{"compound": "LaNi2P2", "space_group": "I4/mmm, No. 139", "method": "PBEsol", "density [g/cm³]": 7.086, "average nearest-neighbor distance ⟨dNN⟩ [Å]": 2.438, "a [Å]": 3.959, "lattice constant c [Å]": 9.517, "mean distance d_avg of the 16 nearest atoms from the La site [Å]": 3.079, "experiment": "a = 4.01, c = 9.604 Å (295 K, X-ray diffraction)"}